Computed values

With HSE, we obtain for MgSc₂Rh (P4mm, No. 99) (P = 6 GPa) a volume per atom of 18.5 Å^3/atom.
Calculations on tetragonal strontium acetylide (I4/mmm, No. 139) with MACE-MPA-0+D3(BJ) (machine-learned potential) yield a volume per atom of 18.5 Å^3/atom. Experiment gives SrC2 (I4/mmm) a volume of 19.09 Å³/atom (diffraction).
With r²SCAN+SOC, we obtain for Sr₂Mg₂PdPtSi₄ (C222, No. 21) ((100) in-plane biaxial strain of +1.5%) a volume per atom of 19.9 Å^3/atom.
With PET-OMAD-S (machine-learned potential), we obtain for Cu2HfS3 (C2/m) a volume per atom of 17.9 Å^3/atom.
Calculations on Zn₃SSe₂ (P3m1, No. 156) with HSE yield a volume per atom of 22.1 Å^3/atom.
With HSE, we obtain for Cs₂AcLaSe₄ (P2/m, No. 10) a volume per atom of 37.6 Å^3/atom.
Calculations on PtS2 (P63mc) (-0.8% biaxial strain in the (0001) plane) with LDA yield a volume per atom of 18.1 Å^3/atom. As measured, unstrained PtS2 (P-3m1) has a volume of 18.26 Å³/atom (diffraction).
With WC, we obtain for CsNaHgSe₂ (I4̄m2, No. 119) a volume per atom of 29.7 Å^3/atom.
Calculations on PdGa₂F₆ (Fm3̄m, No. 225) with r²SCAN yield a volume per atom of 15.3 Å^3/atom.
With BLYP, we obtain for In₂Al₃Sb₄As (R3m, No. 160) a volume per atom of 33.4 Å^3/atom.
With SevenNet-0 (machine-learned potential), we obtain for TiZrC (R-3m) a volume per atom of 15.5 Å^3/atom.
With PET-OMAD-S (machine-learned potential), we obtain for Cu₂Al (Cmmm, No. 65) a volume per atom of 12.3 Å^3/atom.
Calculations on Ni₃Sn (P6₃/mmc, No. 194) with SevenNet-l3i5 (machine-learned potential) yield a volume per atom of 12.9 Å^3/atom. In experiments on Ni3Sn (P63/mmc), the volume is 12.89 Å³/atom (diffraction).
With PET-MAD-S 1.6 (machine-learned potential), we obtain for LaPt₄Pd (F4̄3m, No. 216) a volume per atom of 18.3 Å^3/atom.
Calculations on Sc₃In₃TiSe₈ (R3̄m, No. 166) with r²SCAN yield a volume per atom of 26.0 Å^3/atom.
With r²SCAN+D3(BJ), we obtain for RhAlBr6 (C2) a volume per atom of 26.6 Å^3/atom.
With PET-OMat-S (machine-learned potential), we obtain for Rb₂Mg₂PSb (P4mm, No. 99) a volume per atom of 31.1 Å^3/atom.
Calculations on NiIn₂ (I4/mcm, No. 140) with HSE yield a volume per atom of 18.6 Å^3/atom.
With r²SCAN+SOC, we obtain for Ag₄CuNCl₂ (Immm, No. 71) a volume per atom of 19.7 Å^3/atom.
Calculations on magnesium monosulfide (MgS) (P4₂/mnm, No. 136) (P = 6 GPa) with r²SCAN yield a volume per atom of 16.4 Å^3/atom. Measurements on MgS (Fm-3m) at ambient pressure find a volume of 17.61 Å³/atom (diffraction).
With PET-OMAD-S (machine-learned potential), we obtain for IrAl₅ (Pmmm, No. 47) ((010) in-plane biaxial strain of +2.4%) a volume per atom of 15.3 Å^3/atom.
With r²SCAN, we obtain for MgSc₂Zn (Fm3̄m, No. 225) a volume per atom of 20.5 Å^3/atom.
Calculations on Sn₂SeS₃ (R3̄m, No. 166) ((0001) in-plane biaxial strain of +2.4%) with GGA-PBEsol yield a volume per atom of 24.9 Å^3/atom.
Calculations on Ta₃Ni₂ (I4/mmm, No. 139) with GGA-PBEsol yield a volume per atom of 14.8 Å^3/atom.